Relaxed structures from a DFT study of interstitial Ar in Pb2ZrTiO6 (R3m)

They can include metastable forms and reference structures, such as a clean host or a free molecule. Learned potentials proposed many of the starting structures, and made any amorphous part.

A periodic cell (1 Ar, 36 O, 12 Pb, 6 Ti and 6 Zr atoms, charge +2), relaxed in HSE06 with forces of up to 0.31 eV/Å left:
61
Lattice="5.7339 -6.621 -4.7477 -2.867 8.2762 -4.7477 5.7339 6.621 4.7477" pbc="T T T"
O 4.192 2.243 -7.568
Ti 2.873 1.646 -6.226
O 5.869 -1.705 -5.397
O 4.153 0.671 -5.297
O 4.335 5.705 -5.273
O 7.147 5.712 -5.273
O 1.318 5.752 -5.255
O 2.756 3.102 -5.129
Pb 0.229 3.214 -4.853
Pb 5.981 3.212 -4.901
Zr 5.682 0.047 -4.17
Zr 2.974 4.831 -3.837
Zr 8.675 4.814 -3.841
Ar 5.697 -3.6 -2.98
O 5.806 1.668 -2.954
O 4.258 -0.895 -2.878
O 7.208 -0.891 -2.897
O 1.342 4.129 -2.915
O 8.436 6.587 -2.907
O 1.482 9.087 -2.908
O 4.19 9.088 -2.875
O 7.097 3.996 -2.838
O 2.765 6.635 -2.815
O 7.12 8.869 -2.812
O 4.364 4.011 -2.723
Pb 0.294 6.439 -2.723
Pb 5.969 6.711 -2.601
Pb 2.803 1.514 -2.469
Pb 8.461 1.48 -2.449
Pb 2.78 11.506 -2.431
Ti 2.651 -1.711 -1.559
Ti -0.046 3.25 -1.555
Ti 5.72 3.377 -1.588
Ti 8.786 -1.703 -1.534
Ti 2.936 8.14 -1.519
Pb 5.717 -1.374 -1.424
O 2.784 -0.058 -0.579
O 8.606 -0.098 -0.566
O 10.042 2.41 -0.614
O 1.536 2.512 -0.617
O 7.125 7.316 -0.597
O 1.394 7.5 -0.626
O 2.737 9.883 -0.576
O 7.148 2.325 -0.547
O 4.401 2.367 -0.512
O 5.84 4.847 -0.5
O 4.259 7.435 -0.525
O 4.212 12.421 -0.547
Pb 2.7 4.711 -0.112
Pb 8.457 5.006 -0.137
Pb 2.849 14.707 -0.012
Pb 5.725 0.743 0.166
Zr 5.68 6.597 0.825
Zr 2.689 1.59 0.894
Zr 8.728 1.719 0.874
O 5.878 8.344 1.837
O 2.962 3.364 1.853
O 8.45 3.406 1.884
O 7.277 5.776 1.862
O 4.426 10.644 1.913
O 4.259 5.715 1.969

A periodic cell (1 Ar, 36 O, 12 Pb, 6 Ti and 6 Zr atoms, charge +1, net moment 1 μB), relaxed in HSE06 with forces of up to 0.13 eV/Å left:
61
Lattice="5.7339 -6.621 -4.7477 -2.867 8.2762 -4.7477 5.7339 6.621 4.7477" pbc="T T T"
O 4.187 2.248 -7.597
Ti 2.883 1.64 -6.235
O 5.865 -1.707 -5.4
O 4.193 0.708 -5.33
O 7.168 5.718 -5.287
O 4.431 5.626 -5.24
O 1.213 5.677 -5.224
O 2.756 3.112 -5.146
Pb 5.946 3.24 -4.889
Pb 0.244 3.254 -4.865
Zr 5.689 0.039 -4.158
Zr 2.99 4.839 -3.834
Zr 8.666 4.815 -3.83
Ar 5.7 -3.62 -3.004
O 4.193 -0.884 -2.968
O 7.275 -0.866 -2.971
O 5.818 1.647 -2.927
O 7.07 4.018 -2.859
O 1.365 4.111 -2.897
O 8.439 6.595 -2.907
O 1.449 9.106 -2.853
O 2.77 6.653 -2.847
O 7.127 8.868 -2.833
O 4.225 9.099 -2.81
O 4.37 3.99 -2.746
Pb 0.306 6.442 -2.719
Pb 5.966 6.705 -2.584
Pb 2.816 1.52 -2.462
Pb 8.42 1.457 -2.463
Ti -0.044 3.235 -1.557
Ti 5.716 3.372 -1.551
Ti 2.654 -1.726 -1.544
Ti 8.766 -1.724 -1.528
Pb 5.709 -1.436 -1.453
Ti 2.934 8.169 -1.5
O 2.813 -0.063 -0.587
O 8.569 -0.097 -0.574
O 7.167 2.385 -0.553
O 10.051 2.403 -0.607
O 1.521 2.493 -0.615
O 7.137 7.321 -0.595
O 1.406 7.486 -0.627
O 2.745 9.886 -0.559
O 4.178 12.429 -0.562
O 4.37 2.407 -0.521
O 5.803 4.868 -0.513
O 4.242 7.422 -0.512
Pb 2.707 4.743 -0.115
Pb 8.495 5.002 -0.095
Pb 2.844 14.713 -0.022
Pb 5.727 0.729 0.196
Zr 5.679 6.605 0.839
Zr 2.706 1.596 0.894
Zr 8.707 1.706 0.869
O 5.879 8.347 1.848
O 2.956 3.373 1.851
O 8.456 3.401 1.88
O 7.245 5.751 1.87
O 4.439 10.659 1.907
O 4.284 5.704 1.988
Pb 5.649 3.256 2.312

A periodic cell (1 Ar, 36 O, 12 Pb, 6 Ti and 6 Zr atoms), relaxed in HSE06 with forces of up to 0.12 eV/Å left:
61
Lattice="5.7339 -6.621 -4.7477 -2.867 8.2762 -4.7477 5.7339 6.621 4.7477" pbc="T T T"
O 4.176 2.395 -7.558
Pb 2.27 4.72 -7.153
Ti 2.956 1.631 -6.201
O 5.53 -1.659 -5.398
O 4.287 5.861 -5.317
O 4.188 0.801 -5.175
O 2.794 3.267 -5.234
Pb 5.912 3.509 -5.15
O 1.309 5.743 -5.244
O 7.049 5.807 -5.056
Pb 3.071 -1.513 -4.818
Pb 0.044 3.266 -4.725
Zr 2.921 5.017 -4.03
Zr 8.636 5.044 -3.876
Zr 5.793 0.122 -3.819
Ar 7.338 -2.297 -3.595
O 4.306 -0.949 -2.847
O 5.433 1.781 -2.773
O 1.349 4.036 -2.839
O 7.119 3.996 -2.792
O 4.276 4.157 -2.756
O 1.413 8.82 -2.841
O 4.147 9.026 -2.83
O 7.129 9.089 -2.804
O 2.752 6.576 -2.734
O 8.465 6.67 -2.707
Pb 8.666 1.764 -2.613
Pb 6.014 6.892 -2.574
Pb 2.928 1.842 -2.486
Pb 0.236 6.64 -2.503
O 0.443 11.237 -2.424
O 7.195 -0.173 -2.339
Ti 5.8 3.345 -1.625
Ti 2.868 8.373 -1.595
Ti 2.738 -1.593 -1.475
Ti -0.02 3.343 -1.524
Ti 8.67 -1.501 -1.359
Pb 3.322 5.242 -0.853
O 1.279 2.318 -0.575
O 7.03 2.331 -0.575
O 2.693 9.955 -0.592
O 2.885 -0.037 -0.537
Pb 5.735 0.1 -0.464
O 4.218 2.499 -0.477
O 9.965 2.46 -0.543
O 5.683 4.921 -0.513
O 1.377 7.44 -0.494
O 4.205 7.45 -0.51
O 7.116 7.484 -0.505
O 4.223 12.498 -0.512
O 8.734 -0.089 -0.269
Pb -0.023 0.262 -0.079
Zr 8.441 1.712 0.819
Zr 2.908 1.617 0.861
Zr 5.765 6.613 0.869
O 4.341 10.656 1.836
O 8.562 3.382 1.927
O 7.26 5.781 1.922
O 5.616 8.338 1.87
O 4.251 5.666 2.052
Pb 5.559 3.447 2.182

A periodic cell (1 Ar, 36 O, 12 Pb, 6 Ti and 6 Zr atoms, charge -1, net moment 1 μB), relaxed in HSE06 with forces of up to 0.12 eV/Å left:
61
Lattice="5.7339 -6.621 -4.7477 -2.867 8.2762 -4.7477 5.7339 6.621 4.7477" pbc="T T T"
O 4.214 2.415 -7.7
Ti 2.832 1.719 -6.24
O 4.326 0.817 -5.381
O 3.059 3.294 -5.364
O 4.339 5.759 -5.377
O 1.413 5.812 -5.28
O 7.133 5.814 -5.238
O 5.414 -1.845 -4.852
Pb 3.144 -1.67 -4.891
Pb 5.8 3.182 -4.893
Zr 2.922 4.942 -4.034
Zr 5.784 0.039 -3.922
Zr 8.562 4.944 -3.879
O 1.506 3.698 -3.167
O 3.246 6.837 -3.138
Pb -0.532 6.891 -3.05
O 7.088 4.021 -2.864
O 8.604 6.728 -2.895
Pb 5.978 -3.109 -2.75
O 7.183 -0.864 -2.803
O 4.189 -0.743 -2.77
O 5.54 1.8 -2.834
O 4.352 4.232 -2.795
O 1.447 8.941 -2.771
O 7.243 9.078 -2.826
O 4.141 9.278 -2.829
Pb 8.755 1.48 -2.535
Pb 2.932 1.789 -2.515
Pb 5.498 6.521 -2.539
Ti -0.007 3.205 -1.555
Ti 5.852 3.252 -1.551
Ar 1.529 5.705 -1.645
Ti 2.984 -1.569 -1.55
Ti 2.869 8.397 -1.482
Ti 8.654 -1.686 -1.439
O 7.124 2.461 -0.557
O 4.25 7.432 -0.644
O 2.936 10.026 -0.592
O 8.52 -0.061 -0.451
O 1.453 2.442 -0.542
O 9.935 2.371 -0.543
O 4.325 2.525 -0.491
O 5.733 4.943 -0.503
O 4.317 12.463 -0.522
O 2.879 -0.044 -0.449
O 7.221 7.592 -0.437
O 1.502 7.858 -0.216
Pb 5.889 0.006 -0.114
Pb 5.762 9.917 -0.069
Pb 3.399 4.731 0.103
Zr 2.954 1.635 0.844
Zr 5.873 6.622 0.834
Zr 8.635 1.682 0.897
O 5.481 8.326 1.816
O 2.862 3.358 1.944
O 8.552 3.486 1.858
O 4.396 10.816 1.914
O 4.245 5.807 1.978
O 7.226 5.84 2.003
Pb 6.073 3.367 2.301
Pb 5.645 6.758 4.622

A periodic cell (1 Ar, 36 O, 12 Pb, 6 Ti and 6 Zr atoms, charge -2), relaxed in HSE06 with forces of up to 0.17 eV/Å left:
61
Lattice="5.7339 -6.621 -4.7477 -2.867 8.2762 -4.7477 5.7339 6.621 4.7477" pbc="T T T"
O 4.165 2.493 -7.6
Ti 2.812 1.61 -6.215
Pb 4.435 4.69 -6.136
O 5.66 -1.627 -5.381
O 4.235 0.821 -5.303
O 7.203 5.97 -5.321
O 1.317 5.83 -5.244
O 2.431 2.963 -5.071
Pb 0.024 3.374 -4.857
Pb 6.16 2.85 -4.745
O 4.299 6.355 -4.636
Zr 8.592 4.971 -3.928
Zr 5.733 -0.199 -3.846
Zr 2.772 4.997 -3.8
Ar 5.331 -3.317 -3.165
O 4.126 9.023 -2.953
O 4.027 -0.789 -2.886
O 5.688 1.649 -2.894
O 6.986 4.107 -2.886
O 1.14 4.163 -2.901
O 8.612 6.703 -2.921
O 7.05 8.867 -2.853
O 4.161 3.983 -2.805
O 1.397 9 -2.824
O 7.122 -0.97 -2.719
O 2.598 6.662 -2.653
Pb 3.01 1.688 -2.65
Pb 5.798 6.636 -2.646
Pb 8.734 1.778 -2.488
Pb 0.006 6.618 -2.431
Ti 8.756 -1.407 -1.56
Ti 0.016 3.303 -1.554
Ti 2.902 8.227 -1.637
Ti 2.866 -1.708 -1.497
Ti 5.691 3.296 -1.517
O 4.29 2.3 -0.717
O 1.393 2.513 -0.659
O 9.978 2.454 -0.667
O 4.314 7.51 -0.678
O 2.66 -0.063 -0.584
O 8.45 0.247 -0.627
O 7.206 7.121 -0.625
O 2.735 9.902 -0.572
O 7.07 2.567 -0.542
O 5.49 4.855 -0.527
O 4.259 12.385 -0.546
O 1.376 7.474 -0.446
Pb 5.955 -0.012 -0.251
Pb 2.992 4.884 -0.192
Pb 8.476 5.05 -0.059
Pb 0.105 -0.02 -0.023
Zr 2.931 1.546 0.731
Zr 5.707 6.668 0.783
Zr 8.608 1.693 0.86
O 3.23 3.407 1.487
O 4.089 5.945 1.75
O 7.046 5.654 1.842
O 5.693 8.404 1.782
O 8.369 3.393 1.919
O 4.247 10.667 1.878
Pb 5.785 3.352 2.218

A periodic cell (1 Ar, 36 O, 12 Pb, 6 Ti and 6 Zr atoms, charge -2), relaxed in HSE06 with forces of up to 0.12 eV/Å left:
61
Lattice="5.7339 -6.621 -4.7477 -2.867 8.2762 -4.7477 5.7339 6.621 4.7477" pbc="T T T"
O 4.198 2.467 -7.69
Ti 2.773 1.555 -6.245
Pb 4.511 4.275 -6.229
O 5.687 -1.644 -5.375
O 4.239 0.832 -5.3
O 7.112 5.887 -5.275
O 2.601 3.117 -5.222
O 1.236 5.81 -5.203
O 4.212 6.245 -4.86
Pb 6.327 2.832 -4.603
Zr 8.576 5.02 -3.898
Zr 5.699 -0.2 -3.843
Zr 2.739 5.041 -3.849
Ar 5.324 -3.29 -3.07
O 4.212 8.95 -3.044
O 4.001 -0.825 -2.886
O 1.257 4.022 -2.884
O 4.215 3.986 -2.926
O 8.652 6.746 -2.893
O 7.084 8.864 -2.87
O 7.108 -0.99 -2.759
O 5.663 1.617 -2.804
Pb 3.079 1.865 -2.766
O 7.057 4.105 -2.786
O 1.389 9 -2.825
Pb 5.595 6.739 -2.655
O 2.615 6.544 -2.649
Pb 8.824 1.697 -2.498
Pb -0.008 6.66 -2.419
Ti 8.686 -1.487 -1.564
Ti 2.861 8.239 -1.62
Ti 2.848 -1.678 -1.508
Ti 0.034 3.303 -1.536
Ti 5.731 3.356 -1.487
O 8.441 0.247 -0.67
O 4.236 2.434 -0.706
O 9.952 2.502 -0.66
O 4.375 7.516 -0.658
O 2.658 -0.055 -0.591
O 1.357 2.477 -0.612
O 7.212 7.227 -0.583
O 4.191 12.466 -0.567
O 7.026 2.596 -0.472
O 5.5 4.917 -0.55
O 2.83 10.007 -0.519
O 1.37 7.398 -0.388
Pb 6.021 0.001 -0.324
Pb 0.124 0.009 -0.07
Pb 2.915 4.953 -0.126
Pb 5.661 10.013 -0.07
Pb 8.447 5.011 -0.029
Zr 2.992 1.554 0.644
Zr 5.684 6.663 0.784
Zr 8.628 1.687 0.86
O 3.048 3.403 1.632
O 7.049 5.638 1.825
O 4.078 5.954 1.773
O 5.603 8.389 1.821
O 4.345 10.758 1.832
O 8.337 3.369 1.941
Pb 5.82 3.336 2.283

A periodic cell (1 Ar, 36 O, 12 Pb, 6 Ti and 6 Zr atoms, charge +2), relaxed in DD-RSH-CAM with forces of up to 0.14 eV/Å left:
61
Lattice="5.7339 -6.621 -4.7477 -2.867 8.2762 -4.7477 5.7339 6.621 4.7477" pbc="T T T"
O 4.177 2.249 -7.572
Ti 2.876 1.651 -6.22
O 5.868 -1.706 -5.409
O 4.16 0.689 -5.3
O 4.326 5.721 -5.288
O 7.15 5.714 -5.291
O 1.313 5.77 -5.273
O 2.753 3.105 -5.133
Pb 5.993 3.21 -4.875
Pb 0.242 3.211 -4.833
Zr 5.681 0.047 -4.168
Zr 2.995 4.829 -3.838
Zr 8.683 4.812 -3.835
Ar 5.69 -3.592 -2.977
O 5.82 1.669 -2.968
O 4.259 -0.892 -2.883
O 7.196 -0.903 -2.898
O 1.351 4.126 -2.925
O 8.432 6.581 -2.912
O 1.477 9.091 -2.921
O 4.183 9.094 -2.884
O 7.104 3.993 -2.848
O 2.76 6.63 -2.815
O 7.12 8.867 -2.819
O 4.382 4.013 -2.738
Pb 0.321 6.421 -2.715
Pb 5.973 6.714 -2.576
Pb 2.795 1.508 -2.44
Pb 8.468 1.47 -2.418
Pb 2.777 11.501 -2.394
Ti 2.65 -1.713 -1.556
Ti -0.05 3.25 -1.552
Ti 5.727 3.381 -1.593
Ti 8.776 -1.708 -1.537
Ti 2.939 8.137 -1.522
Pb 5.712 -1.371 -1.432
O 2.77 -0.056 -0.592
O 8.613 -0.102 -0.586
O 10.042 2.415 -0.611
O 1.527 2.512 -0.618
O 7.131 7.323 -0.598
O 1.4 7.494 -0.635
O 2.735 9.876 -0.581
O 4.209 12.418 -0.557
O 7.143 2.327 -0.549
O 4.413 2.373 -0.526
O 5.85 4.852 -0.519
O 4.261 7.437 -0.534
Pb 2.688 4.701 -0.086
Pb 8.455 5.011 -0.107
Pb 2.842 14.699 0.011
Pb 5.723 0.77 0.176
Zr 5.671 6.592 0.828
Zr 2.676 1.585 0.903
Zr 8.729 1.723 0.882
O 2.951 3.359 1.848
O 5.872 8.34 1.838
O 8.452 3.409 1.882
O 7.271 5.767 1.856
O 4.433 10.64 1.91
O 4.246 5.705 1.954

A periodic cell (1 Ar, 36 O, 12 Pb, 6 Ti and 6 Zr atoms, charge +1, net moment 1 μB), relaxed in DD-RSH-CAM:
61
Lattice="5.7339 -6.621 -4.7477 -2.867 8.2762 -4.7477 5.7339 6.621 4.7477" pbc="T T T"
O 4.173 2.255 -7.598
Ti 2.884 1.648 -6.229
O 5.864 -1.709 -5.411
O 4.195 0.726 -5.331
O 7.168 5.717 -5.3
O 2.757 3.118 -5.154
O 4.429 5.64 -5.246
O 1.195 5.694 -5.237
Pb 5.96 3.237 -4.859
Pb 0.265 3.255 -4.841
Zr 5.69 0.042 -4.161
Zr 3.011 4.834 -3.831
Zr 8.676 4.812 -3.826
Ar 5.694 -3.625 -3.013
O 4.195 -0.879 -2.975
O 7.263 -0.876 -2.971
O 5.832 1.652 -2.947
O 7.083 4.015 -2.865
O 1.375 4.109 -2.911
O 8.436 6.591 -2.915
O 1.444 9.104 -2.866
O 4.389 3.996 -2.76
O 2.766 6.64 -2.841
O 7.123 8.867 -2.839
O 4.219 9.1 -2.822
Pb 0.333 6.424 -2.706
Pb 5.975 6.709 -2.553
Pb 8.421 1.445 -2.433
Pb 2.809 1.518 -2.43
Pb 2.777 11.525 -2.401
Ti -0.048 3.236 -1.557
Ti 5.724 3.38 -1.554
Ti 2.646 -1.727 -1.54
Ti 8.763 -1.728 -1.528
Pb 5.7 -1.441 -1.456
Ti 2.941 8.166 -1.502
O 2.789 -0.061 -0.597
O 8.583 -0.1 -0.591
O 7.162 2.384 -0.558
O 10.047 2.414 -0.609
O 1.515 2.495 -0.617
O 7.143 7.332 -0.596
O 1.416 7.479 -0.637
O 2.745 9.877 -0.564
O 4.172 12.425 -0.571
O 4.38 2.414 -0.537
O 5.813 4.872 -0.527
O 4.249 7.427 -0.52
Pb 2.696 4.738 -0.086
Pb 8.496 5.006 -0.067
Pb 2.835 14.71 0.003
Pb 5.721 0.747 0.196
Zr 5.673 6.601 0.84
Zr 2.693 1.595 0.904
Zr 8.707 1.713 0.874
O 2.943 3.37 1.848
O 8.457 3.404 1.876
O 7.24 5.745 1.86
O 5.87 8.339 1.852
O 4.443 10.653 1.901
O 4.27 5.694 1.965

A periodic cell (1 Ar, 36 O, 12 Pb, 6 Ti and 6 Zr atoms), relaxed in DD-RSH-CAM with forces of up to 0.17 eV/Å left:
61
Lattice="5.7339 -6.621 -4.7477 -2.867 8.2762 -4.7477 5.7339 6.621 4.7477" pbc="T T T"
O 4.163 2.4 -7.564
Pb 2.266 4.715 -7.147
Ti 2.963 1.632 -6.198
O 5.54 -1.689 -5.398
O 1.332 5.756 -5.265
O 4.312 5.852 -5.292
O 4.199 0.805 -5.196
O 2.793 3.268 -5.25
Pb 5.92 3.54 -5.16
O 7.083 5.815 -5.104
Pb 3.095 -1.496 -4.798
Pb 0.03 3.269 -4.695
Zr 2.926 5.013 -4.023
Zr 8.632 5.049 -3.857
Zr 5.798 0.147 -3.811
Ar 7.336 -2.317 -3.59
O 4.29 -0.911 -2.863
O 1.325 4.037 -2.854
O 5.465 1.804 -2.785
O 7.094 4.026 -2.792
O 1.42 8.803 -2.838
O 4.136 9.034 -2.831
O 7.126 9.096 -2.815
O 4.255 4.144 -2.737
O 2.756 6.564 -2.735
O 8.46 6.69 -2.724
Pb 8.663 1.768 -2.591
Pb 2.936 1.852 -2.451
Pb 0.252 6.625 -2.474
Pb 6.02 6.91 -2.544
O 0.451 11.209 -2.444
O 7.179 -0.188 -2.336
Ti 5.796 3.355 -1.629
Ti 2.868 8.368 -1.597
Ti 2.732 -1.605 -1.469
Ti -0.031 3.327 -1.525
Ti 8.665 -1.482 -1.348
Pb 3.323 5.261 -0.858
O 1.282 2.326 -0.594
O 7.04 2.343 -0.591
O 9.967 2.441 -0.551
O 2.675 9.943 -0.603
O 2.876 -0.054 -0.539
Pb 5.747 0.103 -0.462
O 4.222 2.459 -0.493
O 5.66 4.92 -0.517
O 1.385 7.424 -0.508
O 4.207 7.439 -0.537
O 7.123 7.471 -0.512
O 4.246 12.471 -0.499
O 8.721 -0.073 -0.273
Pb -0.009 0.287 -0.068
Zr 8.421 1.719 0.833
Zr 2.92 1.587 0.867
Zr 5.764 6.601 0.882
O 4.324 10.639 1.841
O 8.58 3.394 1.915
O 7.247 5.77 1.934
O 5.613 8.334 1.853
O 4.232 5.675 2.055
Pb 5.536 3.468 2.207

A periodic cell (1 Ar, 36 O, 12 Pb, 6 Ti and 6 Zr atoms, charge -1, net moment 1 μB), relaxed in DD-RSH-CAM with forces of up to 0.15 eV/Å left:
61
Lattice="5.7339 -6.621 -4.7477 -2.867 8.2762 -4.7477 5.7339 6.621 4.7477" pbc="T T T"
O 4.233 2.405 -7.702
Ti 2.83 1.713 -6.237
O 4.311 0.836 -5.369
O 3.036 3.298 -5.387
O 4.347 5.769 -5.389
O 1.424 5.824 -5.301
O 7.145 5.825 -5.235
O 5.401 -1.832 -4.866
Pb 3.145 -1.675 -4.86
Pb 5.785 3.18 -4.866
Zr 2.913 4.93 -4.054
Zr 5.779 0.041 -3.916
Zr 8.554 4.946 -3.864
O 1.499 3.702 -3.179
O 3.229 6.809 -3.153
Pb -0.538 6.904 -3.034
O 7.088 4.026 -2.859
O 8.627 6.726 -2.891
O 7.26 9.06 -2.855
O 7.176 -0.881 -2.826
O 4.183 -0.748 -2.782
O 5.562 1.8 -2.834
O 4.349 4.214 -2.825
O 1.476 8.961 -2.8
O 4.164 9.248 -2.834
Pb 5.991 -3.077 -2.733
Pb 8.776 1.474 -2.495
Pb 2.938 1.819 -2.491
Pb 5.448 6.523 -2.516
Ti -0.017 3.212 -1.561
Ar 1.522 5.687 -1.621
Ti 2.987 -1.566 -1.542
Ti 5.86 3.254 -1.549
Ti 2.859 8.414 -1.47
Ti 8.67 -1.688 -1.439
O 9.934 2.364 -0.555
O 4.234 7.435 -0.646
O 2.929 10.032 -0.592
O 8.531 -0.058 -0.482
O 2.886 -0.049 -0.45
O 1.443 2.444 -0.547
O 4.314 2.533 -0.517
O 7.116 2.468 -0.546
O 5.715 4.951 -0.511
O 4.33 12.455 -0.529
O 7.217 7.594 -0.446
O 1.475 7.862 -0.251
Pb 5.877 0.005 -0.077
Pb 11.382 0.142 -0.092
Pb 5.75 9.908 -0.046
Pb 3.41 4.732 0.121
Zr 2.954 1.642 0.842
Zr 5.891 6.626 0.843
Zr 8.64 1.68 0.9
O 5.499 8.32 1.818
O 2.867 3.363 1.94
O 8.556 3.47 1.859
O 4.396 10.794 1.898
O 4.252 5.801 1.97
O 7.224 5.813 1.991
Pb 6.086 3.38 2.326

A periodic cell (1 Ar, 36 O, 12 Pb, 6 Ti and 6 Zr atoms, charge -2), relaxed in DD-RSH-CAM:
61
Lattice="5.7339 -6.621 -4.7477 -2.867 8.2762 -4.7477 5.7339 6.621 4.7477" pbc="T T T"
O 4.173 2.464 -7.615
Ti 2.807 1.607 -6.215
Pb 4.453 4.709 -6.151
O 5.688 -1.632 -5.381
O 4.214 0.792 -5.313
O 7.189 5.956 -5.325
O 1.288 5.799 -5.232
O 2.455 2.968 -5.088
Pb 0.063 3.386 -4.839
Pb 6.161 2.852 -4.74
Pb -2.764 8.254 -4.749
O 4.264 6.349 -4.637
Zr 8.592 4.977 -3.93
Zr 5.738 -0.206 -3.834
Zr 2.777 5.017 -3.791
Ar 5.337 -3.319 -3.168
O 4.047 -0.815 -2.879
O 5.668 1.654 -2.914
O 1.167 4.135 -2.897
O 6.999 4.078 -2.895
O 8.581 6.701 -2.929
O 7.063 8.883 -2.859
O 4.135 9.012 -2.942
O 4.167 3.995 -2.818
O 1.417 8.995 -2.839
O 7.151 -0.942 -2.733
Pb 3.026 1.71 -2.641
O 2.592 6.658 -2.645
Pb 5.794 6.651 -2.624
Pb 8.729 1.808 -2.451
Pb 0.003 6.615 -2.392
Ti 8.765 -1.377 -1.551
Ti 0.023 3.301 -1.555
Ti 2.899 8.23 -1.631
Ti 2.871 -1.714 -1.498
Ti 5.691 3.304 -1.524
O 4.277 2.326 -0.729
O 1.381 2.494 -0.673
O 9.968 2.472 -0.673
O 4.294 7.494 -0.675
O 2.679 -0.073 -0.603
O 8.444 0.256 -0.605
O 7.062 2.556 -0.557
O 5.506 4.856 -0.55
O 7.18 7.152 -0.641
O 2.728 9.897 -0.576
O 4.233 12.404 -0.571
O 1.348 7.487 -0.466
Pb 5.98 0.001 -0.232
Pb 3.005 4.856 -0.159
Pb 8.462 5.065 -0.027
Zr 2.94 1.516 0.726
Zr 5.693 6.68 0.781
Zr 8.61 1.698 0.871
O 3.179 3.358 1.495
O 4.123 5.886 1.745
O 7.067 5.673 1.805
O 5.665 8.404 1.783
O 8.364 3.402 1.914
O 4.259 10.686 1.865
Pb 5.768 3.38 2.247

A periodic cell (1 Ar, 36 O, 12 Pb, 6 Ti and 6 Zr atoms, charge -2), relaxed in DD-RSH-CAM with forces of up to 0.12 eV/Å left:
61
Lattice="5.7339 -6.621 -4.7477 -2.867 8.2762 -4.7477 5.7339 6.621 4.7477" pbc="T T T"
O 4.259 2.398 -7.686
Ti 2.656 1.537 -6.281
Pb 4.656 3.97 -6.01
O 5.605 -1.675 -5.342
O 4.155 0.752 -5.327
O 2.644 3.104 -5.221
O 1.145 5.816 -5.177
O 6.965 5.806 -5.141
O 4.108 6.151 -4.976
Pb 6.683 2.792 -4.42
Zr 5.664 -0.182 -3.886
Zr 8.585 5.043 -3.943
Zr 2.659 5.095 -3.87
O 4.195 8.908 -3.042
Ar 5.446 -3.298 -2.947
O 4.028 -0.863 -2.868
O 4.2 4.108 -2.931
O 8.607 6.725 -2.909
O 7.143 8.915 -2.862
O 7.115 -0.866 -2.777
O 5.599 1.64 -2.795
Pb 3.137 1.928 -2.772
O 1.247 4.052 -2.844
Pb 5.668 6.384 -2.846
O 1.409 9.028 -2.841
O 2.678 6.654 -2.695
Pb 8.912 1.582 -2.484
O 6.981 4.421 -2.488
Pb -0.044 6.858 -2.396
Ti 3.037 8.288 -1.758
Ti 8.618 -1.584 -1.585
Ti 2.84 -1.633 -1.54
Ti 0.037 3.328 -1.532
Ti 5.733 3.407 -1.42
O 3.1 9.997 -0.833
O 4.18 2.493 -0.721
O 2.656 -0.032 -0.604
O 8.412 0.183 -0.603
O 1.306 2.464 -0.611
O 9.92 2.519 -0.617
O 7.129 7.229 -0.631
O 4.238 7.528 -0.602
O 4.108 12.541 -0.591
O 1.328 7.388 -0.491
Pb 6.055 -0.009 -0.428
O 6.974 2.6 -0.41
O 5.362 4.915 -0.442
Pb 0.214 0.032 -0.105
Pb 2.907 4.963 -0.089
Pb 8.546 5.017 -0.118
Pb 5.618 10.004 -0.077
Zr 2.995 1.617 0.661
Zr 5.691 6.645 0.779
Zr 8.69 1.67 0.852
O 2.962 3.407 1.66
O 7.08 5.661 1.797
O 4.101 5.927 1.835
O 5.568 8.377 1.835
O 4.29 10.709 1.781
O 8.318 3.322 1.976
Pb 5.923 3.374 2.169

A periodic cell (36 O, 12 Pb, 6 Ti and 6 Zr atoms), relaxed in HSE06 with forces of up to 0.13 eV/Å left:
60
Lattice="5.7339 -6.621 -4.7477 -2.867 8.2762 -4.7477 5.7339 6.621 4.7477" pbc="T T T"
O 4.227 2.465 -7.631
Ti 2.896 1.652 -6.236
O 5.719 -1.65 -5.332
O 4.291 0.831 -5.319
O 2.887 3.304 -5.332
O 1.402 5.789 -5.294
O 4.305 5.796 -5.327
O 7.152 5.81 -5.303
Pb 2.924 -1.655 -4.757
Pb 5.754 3.292 -4.75
Pb 2.955 8.266 -4.752
Pb 0.009 3.347 -4.75
Zr 5.769 -0.015 -3.869
Zr 2.887 4.965 -3.88
Zr 8.611 4.973 -3.873
O 4.2 -0.868 -2.872
O 7.236 -0.897 -2.878
O 5.681 1.74 -2.876
O 1.351 4.074 -2.876
O 4.358 4.056 -2.883
O 7.078 4.086 -2.869
O 2.872 6.701 -2.882
O 8.625 6.723 -2.882
O 1.522 9.025 -2.867
O 4.24 9.047 -2.88
O 7.255 9.032 -2.87
Pb 5.918 -3.339 -2.445
Pb 3.039 1.712 -2.444
Pb 8.734 1.66 -2.43
Pb 0.054 6.616 -2.42
Pb 5.765 6.663 -2.414
Ti 8.657 -1.654 -1.487
Ti 2.93 -1.642 -1.486
Ti 0.057 3.304 -1.49
Ti 5.8 3.326 -1.49
Ti 2.884 8.289 -1.485
O 2.849 -0.008 -0.57
O 8.584 0.002 -0.582
O 1.406 2.491 -0.55
O 4.292 2.492 -0.579
O 7.147 2.498 -0.556
O 10.031 2.497 -0.576
O 5.71 4.96 -0.575
O 7.178 7.444 -0.574
O 1.443 7.452 -0.561
O 4.292 7.45 -0.57
O 2.879 9.92 -0.573
O 4.301 12.409 -0.577
Pb 0.094 0.003 -0.015
Pb 2.928 4.967 -0.008
Zr 8.659 1.647 0.873
Zr 2.935 1.651 0.878
Zr 5.775 6.631 0.878
O 2.819 3.4 1.877
O 8.55 3.397 1.873
O 7.22 5.706 1.873
O 4.208 5.756 1.859
O 5.671 8.367 1.884
O 4.373 10.712 1.859
Pb 5.913 3.36 2.299
